We ran r2SCAN+rVV10 on Tl2MnGeTe4 in I-42m and found that its rigidity modulus is 14.2 GPa, its Young's modulus E is 36.4 GPa, its Poisson coefficient is 0.28, its density is 7.01 g/cc, its bulk modulus is 27.3 GPa and its AU is 0.20.
We ran r2SCAN+rVV10 on C5H6N2 in P2_12_12_1 and found that its rigidity modulus is 6.1 GPa, its Young's modulus E is 15.7 GPa, its Poisson coefficient is 0.29, its density is 1.39 g/cc, its bulk modulus is 12.5 GPa and its AU is 0.79.
We ran r²SCAN on YbCuGa3 intermetallic in C2/m and found that its rigidity modulus is 39.4 GPa, its Young's modulus E is 102 GPa, its Poisson coefficient is 0.29, its density is 8.33 g/cc, its bulk modulus is 79.8 GPa and its AU is 0.32.
We ran r2SCAN+rVV10 on Ba4Rh intermetallic in Cmmm and found that its rigidity modulus is 5.2 GPa, its Young's modulus E is 13.5 GPa, its Poisson coefficient is 0.29, its density is 4.28 g/cc, its bulk modulus is 10.6 GPa and its AU is 3.3.
When neodymium scandium silicide (Nd2ScSi2) in P4/mbm is calculated with r²SCAN, the rigidity modulus is 56.3 GPa, the Young's modulus E is 136 GPa, the Poisson coefficient is 0.21, the density is 5.35 g/cc, the bulk modulus is 78.9 GPa and the AU is 0.34.
We ran r²SCAN on SrPtAl3 intermetallic in I4mm and found that its rigidity modulus is 41.1 GPa, its Young's modulus E is 105 GPa, its Poisson coefficient is 0.28, its density is 5.82 g/cc, its bulk modulus is 80.2 GPa and its AU is 0.26.
When URuSb2 in P4/nmm is calculated with r²SCAN, the rigidity modulus is 56.7 GPa, the Young's modulus E is 139 GPa, the Poisson coefficient is 0.23, the density is 10.6 g/cc, the bulk modulus is 83.3 GPa and the AU is 0.34.
When tantalum iron boride (TaFeB3) in Cmcm is calculated with r²SCAN, the rigidity modulus is 213 GPa, the Young's modulus E is 505 GPa, the Poisson coefficient is 0.19, the density is 10.2 g/cc, the bulk modulus is 268 GPa and the AU is 0.09.
We ran r2SCAN+rVV10 on gallium(III) sulfide (Ga2S3) in I4_1md and found that its rigidity modulus is 21.8 GPa, its Young's modulus E is 54.1 GPa, its Poisson coefficient is 0.24, its density is 3.28 g/cc, its bulk modulus is 34.2 GPa and its AU is 1.4. Experiment gives Ga2S3 (Cc) a bulk modulus of 47 GPa (powder, high-pressure X-ray diffraction). Experiment gives Ga2S3 (α, monoclinic, Cc) a density of 3.74 g/cm³.
When C6H13ClN2 in Cmc2_1 is calculated with r2SCAN+rVV10, the rigidity modulus is 6.5 GPa, the Young's modulus E is 16.9 GPa, the Poisson coefficient is 0.30, the density is 1.41 g/cc, the bulk modulus is 13.2 GPa and the AU is 0.82.
We ran r²SCAN on Mn3Ga4 intermetallic in C2/m and found that its rigidity modulus is 55.7 GPa, its Young's modulus E is 135 GPa, its Poisson coefficient is 0.22, its density is 6.95 g/cc, its bulk modulus is 79.4 GPa and its AU is 0.19.
When Mg2AlSi in P21/m is calculated with r²SCAN, the rigidity modulus is 33.0 GPa, the Young's modulus E is 82.7 GPa, the Poisson coefficient is 0.25, the density is 2.27 g/cc, the bulk modulus is 51.9 GPa and the AU is 1.3.